When Ti$_3$S$_2$O$_4$ in C2/m is calculated with PBEsol+DMFT, the largest persistent d-electron local moment in the paramagnet is 0.006 μ_B and the instantaneous d-shell moment (maximum over sites) is 1.257 μ_B.
When WAs2 in P6422 is calculated with LDA (remark: without LO-TO splitting), the maximum zone-center phonon frequency (no LO-TO splitting) is 245 cm⁻¹.
When ordered In$_{0.4}$Al$_{0.6}$P$_{0.8}$Sb$_{0.2}$ in R3m is calculated with HSE06, the lowest optical-branch frequency at the BZ center (negative for an imaginary mode) is 44.38 cm⁻¹.
We ran LDA on wurtzite indium(III) phosphide and found that its V/N is 24.6 Å^3/atom. Experimentally, InP (F-43m) has a volume of 25.41 Å³/atom (diffraction).
We ran PET-OMat-S (machine-learned potential) on CoPS in Pmn21 (+2% uniaxial strain along [100], other dimensions held) and found that its E$_{strain}$ is 3.985 meV/atom and its uniaxial stress σ (positive in tension) is 4.639 GPa.
We ran HISS+SOC on Zn3Ga2 in P-3m1 and found that its density of electronic states g(E) within roughly 0.2 eV on either side of the Fermi level is 0.238 states/eV per atom.
When Sc$_4$O$_2$SbTe in P$\bar{6}$m2 is calculated with r²SCAN, the E$_f$ is -1.90 eV atom⁻¹.
When TlO in I4/mmm is calculated with PBEsol+D3, the V/N is 19.6 Å^3/atom.